Simulation summary

With DFT-PBEsol, we obtain for CuTaS3 in Pnma (+2.4% biaxial strain in the (001) plane) an a-axis length of 9.606 Å, a b-axis lattice constant of 3.552 Å, a unit cell dimension c of 11.48 Å, a crystal density of 5.776 g/cm3, a mean distance to the closest neighbouring atom of 2.274 Å and a minimum first-shell distance around S of 2.258 Å. Measurements on CuTaS3 (Pnma) find a = 9.49, b = 3.53, c = 11.82 Å (diffraction, on the paper's own axes).

With DFT-PBEsol, we obtain for Pt5Al3 in Pbam (+2.4% biaxial strain in the (001) plane) a mean atomic volume of 14.7 Å3/atom.

Calculations on Sb₂SeTe₂ in R3m with PBE+D3(BJ) yield a mean atomic volume of 29.6 Å3/atom. Experiment gives Sb2SeTe2 (R-3m) a volume of 30.32 Å³/atom (302 K, diffraction).

Calculations on BiNaSeTe in R3m with WC yield a calculated min. direct gap of 1.231 eV.

Calculations on cadmium manganese oxide (CdMnO₂) in R-3m ((0001) in-plane biaxial strain of -1.2%) with SevenNet-l3i5 (machine-learned potential) yield a mean atomic volume of 12.3 Å3/atom.

Calculations on Ge₃Sn in P-6m2 with DFT-PBEsol yield a formation energy of 0.06 eV atom⁻¹.

Calculations on Ag₃Ni₂In intermetallic in P-6m2 ((0001) in-plane biaxial strain of -1%) with SevenNet-l3i5 (machine-learned potential) yield a mean atomic volume of 16.4 Å3/atom.

Calculations on Ta2Br in C2/m (on the lattice of Ta2Cl) with PW91 yield a calculated bandgap energy of 0.00 eV.